Ba2ScGaTe5 (space group Cmc21) by r2SCAN+rVV10 -> quadrupole coupling size (Ga) 16.1 MHz, highest NQR line (Ga) 8.54 MHz
tetragonal La2Au4GaGe3 (space group P-4m2) by r2SCAN meta-GGA -> absorption of a small sphere in water (400 to 700 nm) 16 μm²/μm³, absorption of a small sphere in water (700 to 1350 nm) 7.0 μm²/μm³
orthorhombic Ta15Nb (space group Cmmm) by r2SCAN meta-GGA -> states at Fermi level with spin-orbit coupling 1.30 per eV per atom, cohesive energy with spin-orbit coupling 7.44 eV/atom
vacancy-ordered double perovskite Rb2PdI6 by r2SCAN+rVV10 -> absorption of a small sphere in water (400 to 700 nm) 16 μm²/μm³, absorption of a small sphere in water (700 to 1350 nm) 9.3 μm²/μm³
Cu3Mo2O8(OH)2 (space group P-1) by r2SCAN+U -> volume 12.2 Å³/atom; vs experimental value: volume 12.19 Å³/atom (296 K, diffraction)
orthorhombic MgGaF5 (space group P2_12_12_1) by r2SCAN meta-GGA -> energy above hull 37 meV/atom, cohesive energy 4.54 eV/atom, density 4.01 g/cm³
tetragonal Mg5NiRh4 (space group P4/mmm) by r2SCAN meta-GGA -> mean Bader basin volume (Mg) 5.2 Å³, mean Bader basin volume (Ni) 21.5 Å³, mean Bader basin volume (Rh) 24.6 Å³
orthorhombic Ce (space group Cmcm) by r2SCAN meta-GGA -> mean Bader basin volume (Ce) 25.4 Å³
monoclinic Sr2FeMoO6 (space group P2_1/c) by r2SCAN+U -> other spins edge below the valence band top 1.15 eV, other spins edge above the conduction band bottom 1.39 eV
La3CoGe (space group P21/m) by r2SCAN meta-GGA -> unscreened plasma energy of free electrons 2.52 eV, least unscreened plasma energy over polarisations 2.03 eV, lowest plasmon 11.93 eV, sunlight absorbed by an opaque piece 46 %, daylight through a 10 nm film 21 %, width of hyperbolic range 0.00 eV
monoclinic In2S3 (space group C2/m) by r2SCAN meta-GGA -> hole mass (at 6° from [101]) 1.0 m_e, hole mass (along b) 1.2 m_e, hole mass (at 6° from [10−1]) 1.8 m_e
TiMoF6 (space group C2/m) by HSE06 hybrid DFT -> computed band gap 3.08 eV